Simulation summary

| crystal | space group | system | theory | remark | result | measured |
|---|---|---|---|---|---|---|
| Be<sub>2</sub>Cd<sub>2</sub>Se<sub>3</sub>S | Cm | - | HSE06 | - | calculated smallest direct gap 2.448 eV; hole mass (harmonic mean over directions) 0.409 m_e | - |
| BaAg<sub>2</sub>Sn<sub>2</sub> | Fmmm | - | PBEsol | - | volume 26.0 Å³/atom | BaAg2Sn2 (I4/mmm): volume = 26.26 Å³/atom (diffraction) |
| NbAg<sub>4</sub> | I4/m | - | r²SCAN+SOC | - | density of states within about 0.4 eV of the Fermi level 0.770 states/eV per atom | - |
| InAl<sub>2</sub>BN<sub>4</sub> | P-42m | P = 7.5 GPa | SCAN | - | volume 9.9 Å³/atom | - |
| BeZnSTe | R3m | under uniaxial strain of +1.6% in the [0001] direction, other dimensions fixed | LDA (VWN) | - | calculated band gap 0.79 eV | - |
| L10 CoPt | P4/mmm | - | r²SCAN | - | lattice constant a 2.674 Å; lattice constant c 3.730 Å; density 15.81 g/cm³; mean distance to the nearest neighbour 2.656 Å; shortest distance from Co to its first shell of neighbours 2.656 Å; longest distance from Co to its first shell of neighbours 2.674 Å | a = 2.691, c = 3.684 Å (diffraction); CoPt (phase not stated): density = 15.74 g/cm³ (annealed, partially ordered) |
| Ta5Fe | P4/mmm | +1.2% biaxial strain in the (100) plane | HSEsol | - | net magnetic moment 0.06 μB/atom | - |
| In<sub>2</sub>Al<sub>2</sub>PSb<sub>3</sub> | Pmm2 | - | DD-PBE0+SOC | - | calculated band gap 0.64 eV | - |
| W<sub>2</sub>Mo<sub>4</sub>Co<sub>3</sub>Ru | Amm2 | - | HSE06 | - | formation energy 0.09 eV/atom | - |
| LaBiO<sub>2</sub>S | P3m1 | - | PBEsol | without LO-TO splitting | highest zone-center phonon frequency 398 cm-1 | - |
| ordered AlAs<sub>0.2</sub>Sb<sub>0.8</sub> | I-4 | P = 0.5 GPa | r²SCAN | - | lowest optical phonon at the zone centre (negative if imaginary) 87.40 cm⁻¹; mean lattice thermal conductivity at 300 K 40.09 W/(m K); lattice thermal conductivity across the c axis at 300 K 40.05 W/(m K); lattice thermal conductivity along the c axis at 300 K 40.19 W/(m K); mean lattice thermal conductivity at 300 K with a single isotope of each element 41.04 W/(m K) | - |
| FePt<sub>3</sub> | P4/mmm | - | PBEsol+SOC | - | net magnetic moment 0.00 μB/atom | Fe0.25Pt0.75 (alloy, Fm-3m): saturation moment per atom = 0.94 μB (4.2 K, magnetization) |
| C<sub>5</sub>Ge<sub>4</sub>Si<sub>3</sub> | P3m1 | - | r²SCAN | - | formation energy 0.63 eV/atom | - |
| In3Al2Ga2SbAs6 | Cm | - | HSEsol | - | calculated band gap 0.78 eV | - |
| BeZn<sub>3</sub>Se<sub>4</sub> | Pm | - | r²SCAN | - | lowest optical phonon at the zone centre (negative if imaginary) 58.21 cm⁻¹; mean electronic relative permittivity 6.108; long-wavelength refractive index (mean over directions) 2.471 | - |
| YInSe<sub>2</sub> | Amm2 | - | r²SCAN | - | volume 24.3 Å³/atom | - |
| AgAuSn<sub>4</sub> | P4/mmm | - | rVV10 | - | formation energy -0.04 eV/atom | - |
| AlSe | Fm-3m | - | PBEsol | - | formation energy -0.45 eV/atom | - |
| CoRhPt<sub>4</sub>Al<sub>6</sub> | I4/mmm | - | BEEF-vdW | - | formation energy -0.87 eV/atom | - |
| ScRhNiCd | F-43m | - | HSE06 | - | density of states within about 0.2 eV of the Fermi level 0.484 states/eV per atom; mean Fermi velocity 4.003 10⁵ m/s | - |
| CsNbCl6 | R-3 | at 2 GPa | r²SCAN | without LO-TO splitting | highest zone-center phonon frequency 373 cm-1 | - |
| MgZnSi<sub>2</sub>N<sub>4</sub> | I-4 | - | r²SCAN | - | formation energy -1.20 eV/atom | - |
| YPdCdGe2 | F222 | - | optPBE-vdW | - | calculated band gap 0.00 eV | - |
| TiTaCu<sub>2</sub> | Fm-3m | - | PBEsol | - | lowest optical phonon at the zone centre (negative if imaginary) 128.7 cm⁻¹ | - |
| RbZnSb | P-6m2 | - | GW (G₀W₀@HSE06) | - | calculated smallest direct gap 1.428 eV | - |
| Ti3S2Se4 | P-3m1 | - | HSE06+D3(BJ) | - | lowest optical phonon at the zone centre (negative if imaginary) 34.54 cm⁻¹ | - |
| GaPS₂Se₂ | C2 | - | r²SCAN | - | mean electron effective mass 0.80 m_e | - |
| CsCl-type CoSi | Pm-3m | - | PBEsol | - | net magnetic moment 0.24 μB/atom | - |
| BaCa2Sb2 | P-3m1 | - | LDA | - | volume 36.2 Å³/atom | - |
| Zr<sub>4</sub>N<sub>2</sub>SbS | P-6m2 | - | PBEsol | - | formation energy -1.55 eV/atom | - |
| chalcopyrite MgSiN2 | I-42d | - | GW (G₀W₀@r²SCAN) | - | calculated smallest direct gap 5.400 eV | MgSiN2 (Pna21): smallest direct gap = 6.35 eV (film, optical transmittance) |
| Ca<sub>2</sub>SnTe<sub>3</sub> | Immm | - | PBEsol | - | lowest optical phonon at the zone centre (negative if imaginary) 52.73 cm⁻¹ | - |